Calculated properties

[GGA-PBEsol] SrSiO3 in Pm-3m, Y substituting for Sr, 1 in 8: calculated largest energy gap near the Fermi level = 2.890 eV, calculated energy gap between occupied and unoccupied states = 0.000 eV
[HSE] Ba2CdWO6 in I4/m, #87, Sr substituting for Ba (Sr_Ba), 1 of 6 replaced: calculated largest energy gap near the Fermi level = 4.717 eV, calculated energy gap between occupied and unoccupied states = 4.717 eV
[AM05] Cd4HgS2Se3 in Cm: calculated largest energy gap near the Fermi level = 0.229 eV, calculated energy gap between occupied and unoccupied states = 0.229 eV
[r²SCAN] Na3AsSe3 in R3c, #161, Sn substituting for As (Sn_As), 1 of 4 replaced: calculated largest energy gap near the Fermi level = 1.043 eV, calculated energy gap between occupied and unoccupied states = 0.431 eV
[GGA-PBEsol] Ru2Ge3 in P-4c2: calculated largest energy gap near the Fermi level = 0.335 eV, calculated energy gap between occupied and unoccupied states = 0.335 eV [lab value: band gap = 0.34 eV (high-temperature, thermal gap)]
[HISS] Ga3AlNAs3 in Pmm2, #25, neutral interstitial O atom (O_i), 32 atoms per supercell: calculated largest energy gap near the Fermi level = 1.307 eV, calculated energy gap between occupied and unoccupied states = 1.307 eV
[r²SCAN+rVV10] In3Ga2Al3As8 in Cm, #8, neutral Al-site vacancy (V_Al) (site 3 of 3), 48 atoms per supercell: calculated largest energy gap near the Fermi level = 0.376 eV, calculated energy gap between occupied and unoccupied states = 0.000 eV
[GW (G0W0 from r²SCAN)] thortveitite (Sc2Si2O7): calculated largest energy gap near the Fermi level = 7.502 eV, calculated energy gap between occupied and unoccupied states = 7.502 eV
[r²SCANh] MgZn3Si2O8 in C2, #5, neutral Mg antisite on the Zn site (Mg_Zn) (site 1 of 2), 28 atoms per supercell: calculated largest energy gap near the Fermi level = 4.840 eV, calculated energy gap between occupied and unoccupied states = 4.840 eV
[DFT-LDA] La4HfZrO10 in Amm2: calculated largest energy gap near the Fermi level = 3.470 eV, calculated energy gap between occupied and unoccupied states = 3.470 eV
[HSE] BaCeN2 in P6_3/mmc, #194, neutral Ce-site vacancy (V_Ce), 32 atoms per supercell: calculated largest energy gap near the Fermi level = 0.470 eV, calculated energy gap between occupied and unoccupied states = 0.000 eV, total spin moment ms of the cell = 4 μ_B, highest spin moment of any atom = 0.429 μ_B
[B1WC] β-cristobalite SiO2 in I-42d, #122: calculated largest energy gap near the Fermi level = 7.559 eV, calculated energy gap between occupied and unoccupied states = 7.559 eV [lab value: SiO2 (quartz, P3121): band gap = 9.0 eV (approximate)]
[PBE0] chalcopyrite CuBS2: calculated largest energy gap near the Fermi level = 3.488 eV, calculated energy gap between occupied and unoccupied states = 3.488 eV [lab value: band gap = 3.61 eV (powder, UV-Vis diffuse reflectance)]
[GGA-PBEsol] zinc-blende InP in F-43m, Sc substituting for In, 1 in 16: calculated largest energy gap near the Fermi level = 0.859 eV, calculated energy gap between occupied and unoccupied states = 0.859 eV [lab value: undoped InP (F-43m): band gap = 1.41 eV (direct)]
[HSE] YSc2In3Te6 in C2/m, #12: calculated largest energy gap near the Fermi level = 0.243 eV, calculated energy gap between occupied and unoccupied states = 0.243 eV
[r²SCAN] LaTl2BiSe4 in P2/m, #10, As substituting for Bi (As_Bi), 1 of 4 replaced: calculated largest energy gap near the Fermi level = 1.035 eV, calculated energy gap between occupied and unoccupied states = 1.035 eV